Calculated properties

Q: What does HSE06 give for Ag₂O₃ (No. 43) (-1% (100) biaxial strain)?
A: The calculated min. direct gap is 2.154 eV, the E_strained − E_unstrained is 1.463 meV atom⁻¹ and the average of the two in-plane principal stresses (tension taken as positive) is -1.853 GPa.

Task: estimate the WC result for CsNbI6 (R-3m).
Answer: calculated min. direct gap 0.491 eV

Task: estimate the BLYP result for Sr4Sb2O (I4mm) (-1.2% biaxial strain in the (001) plane).
Answer: calculated min. direct gap 1.212 eV

Task: estimate the r2SCAN result for Cd₃PbTe₄ (No. 25).
Answer: calculated min. direct gap 1.775 eV

Q: What does B3LYP give for 1T-HfS₂ (pressure: 4.5 GPa)?
A: The calculated min. direct gap is 2.933 eV.

Q: What does HSE06 give for ScBiO3 (Cc) (+3% biaxial strain in the (001) plane)?
A: The calculated min. direct gap is 4.283 eV, the E_strained − E_unstrained is 12.16 meV atom⁻¹ and the average of the two in-plane principal stresses (tension taken as positive) is 4.526 GPa.

Q: What does HSE03+SOC give for CdCu₂GeSeTe₃ (No. 8)?
A: The calculated min. direct gap is 0.371 eV.

Q: What does HSE06 give for CdPb₃Se₂Te₂ (No. 160)?
A: The calculated min. direct gap is 1.028 eV.

Task: estimate the evGW0@r²SCAN result for GaInN₄Sc₂ (No. 156) (uniaxial ε_[0001] = +1.6%, ε⊥ = 0).
Answer: calculated min. direct gap 2.439 eV

Q: What does HISS give for BeMgSe₃Zn (No. 156) (strained +2.4% in shear between [1-100] and [0001])?
A: The calculated min. direct gap is 3.656 eV.

Task: estimate the AM05 result for RbCd4P2As (P4/mmm).
Answer: calculated min. direct gap 0.315 eV

Task: estimate the WC result for ordered Mg₀.₈Cd₀.₂O (No. 87) (keeping the Mg₄ZnO₅ lattice).
Answer: calculated min. direct gap 3.820 eV

Q: What does HSE12 give for Ba4MgSe5 (R-3m)?
A: The calculated min. direct gap is 3.244 eV.

Q: What does r²SCANh give for wurtzite Si₀.₅Ge₀.₅ (No. 186)?
A: The calculated min. direct gap is 1.274 eV.

Q: What does HISS give for CuBS2 (I-42d)?
A: The calculated min. direct gap is 3.233 eV.
In experiments on it, the band gap is 3.61 eV (powder, UV-Vis diffuse reflectance).

Task: estimate the SOGGA result for BrNa₂O₆Sc (No. 148) (keeping the Na₂ScO₆I lattice).
Answer: calculated min. direct gap 0.741 eV

Task: estimate the HSE06 result for Y2InTaO7 (Ama2).
Answer: calculated min. direct gap 5.009 eV

Q: What does TASK give for CdS₄Se₂Zn₅ (No. 156) (strained +3.38% in shear between [11-20] and [1-100])?
A: The calculated min. direct gap is 2.228 eV.

Task: estimate the SCAN0 result for cubic InN (-0.8% (001) biaxial strain).
Answer: calculated min. direct gap 1.422 eV
In the lab, unstrained InN (zincblende, F-43m) shows a band gap of 0.61 eV (direct).

Q: What does HSE06 give for BeCd₂Te₃ (No. 156)?
A: The calculated min. direct gap is 1.902 eV.

Q: What does HSE06 give for Cl₆SiTl₂ (No. 225)?
A: The calculated min. direct gap is 4.691 eV.

Task: estimate the TASK result for NiAs-type MgTe (+3% (11-20) biaxial strain).
Answer: calculated min. direct gap 3.958 eV
In the lab, unstrained MgTe (F-43m) shows a band gap of 3.6 eV.

Task: estimate the HSE06 result for SnCl2 (C2/m).
Answer: calculated min. direct gap 3.198 eV
Measurements on SnCl2 (Pnma) find a band gap of 3.9 eV (300 K, diffuse reflectance).

Task: estimate the DD-RSH-CAM result for Ba₃OS₂ (No. 164).
Answer: calculated min. direct gap 3.866 eV

Q: What does r2SCAN give for Sc2GaN3 (P2/m)?
A: The calculated min. direct gap is 1.037 eV.

Q: What does RS-DDH give for Cl₆GeHg (No. 148)?
A: The calculated min. direct gap is 2.943 eV.

Q: What does SCAN+rVV10 give for InLu₃S₆ (No. 146) (keeping the Y₃InS₆ lattice)?
A: The calculated min. direct gap is 2.376 eV.

Q: What does B1WC give for ordered MgSe₀.₅Te₀.₅ (No. 156) (-0.5% (0001) biaxial strain)?
A: The calculated min. direct gap is 2.604 eV.

Q: What does r²SCAN+SOC give for PRb₃Se₄ (No. 217)?
A: The calculated min. direct gap is 2.296 eV.

Task: estimate the PBEsol result for hexagonal beta-CCuNS.
Answer: calculated min. direct gap 2.295 eV
Measurements on CCuNS (rhombohedral beta-CCuNS, R3m) find a smallest direct gap of 3.84 eV (film, UV-vis absorption).

Task: estimate the HSE06 result for MgGeSe2 (P63mc).
Answer: calculated min. direct gap 2.600 eV

Task: estimate the r²SCAN+rVV10+SOC result for BiLaNa₂S₃Te (No. 6) (+1% [001] uniaxial strain).
Answer: calculated min. direct gap 1.740 eV